First-principles data

LiRhAl2 (Cmcm) / r²SCAN / atomic volume 14 Å³/atom; vs experiment: LiRhAl2 (Fm-3m): volume 13.35 Å³/atom (diffraction)
Zn2ScTi2TaO10 (Pbcm) / r2SCANh / ρ_calc 5.29 g/cm3 / decomposition energy (negative if stable) 41 meV per atom
rock-salt CdS (#225) / r2SCANh / formation enthalpy -0.8 eV/atom; vs experiment: CdS (P63mc): formation enthalpy -161.9 kJ/mol (single crystal, 298 K)
Rb2TcO4 (I4/mmm) / r²SCAN / atomic volume 16 Å³/atom
MoO6P2 (#15) / r2SCAN+U / calculated lowest direct bandgap 2.97 eV / calculated SOC-corrected band gap 2.81 eV
Mg5O36SnV12 (#12), (2 0 -1) face / r²SCAN / surface energy per unit area 0.7 J/m²
Al2MgP4Sn (#82) / evGW0 from r2SCAN / minimum direct band gap (evGW0) 2.58 eV
Br12NaOsSc6 (#148) / r²SCAN / atomic volume 28 Å³/atom